1. monoclinic double perovskite CaMoO6Sr2: r2SCAN average volume per atom 14 A^3/atom [experiment: volume = 13.79 Å³/atom (diffraction)]
2. triclinic Cs3Ni2Se4 in P-1, triclinic: r2SCAN average volume per atom 34 A^3/atom
3. orthorhombic Ge11Ir5O32 in Pmm2, orthorhombic: r2SCAN average volume per atom 10 A^3/atom
4. cubic Cs3Ge11KSi12 in Pm-3n, cubic: r²SCAN+rVV10 average volume per atom 22 A^3/atom